Computed values

compound; symmetry; system; theory; theoretical band gap Eg [eV]; measured
Li2O (lithia); P42/mnm; +2% biaxial strain in the (001) plane; HSEsol; 4.8; unstrained Li2O (Fm-3m): band gap 8.0 eV
ordered Sr0.5Ca0.5Au; Amm2; -; HSE06 hybrid DFT; 0.0; -